Simulation summary

tetragonal WTaHf2N2 (space group P4mm, No. 99) by PET-OMat-S (machine-learned potential) -> B0 195 GPa
TiRhCoAl (space group P4mm) by DFT-PBEsol -> elastic constant C13 152.5 GPa, elastic constant C33 317.8 GPa, elastic constant C44 89.28 GPa, ħω_p (directional average) 3.289 eV, bare in-plane plasma frequency ωp,ab 3.725 eV, orientationally averaged ρλ figure of merit 14.60 10⁻¹⁶ Ω m²
Cd2MgS2Se (space group I-4m2) by WC (remark: doubtful: it includes the strain energy of another functional's geometry) -> ΔEf -0.86 eV per atom
AlB2-type scandium diboride (space group P6/mmm, No. 191) by DFT-PBEsol -> electronic density of states near the Fermi level (within about 0.4 eV) 0.301 states/eV per atom, modulus of rigidity (Hill average) 203.1 GPa, E_Hill 455.4 GPa, elastic constant C11 513.1 GPa, elastic constant C12 50.94 GPa, elastic constant C13 75.70 GPa; vs experiment: Young's modulus 480 GPa (experiment quoted from Levchenko et al.)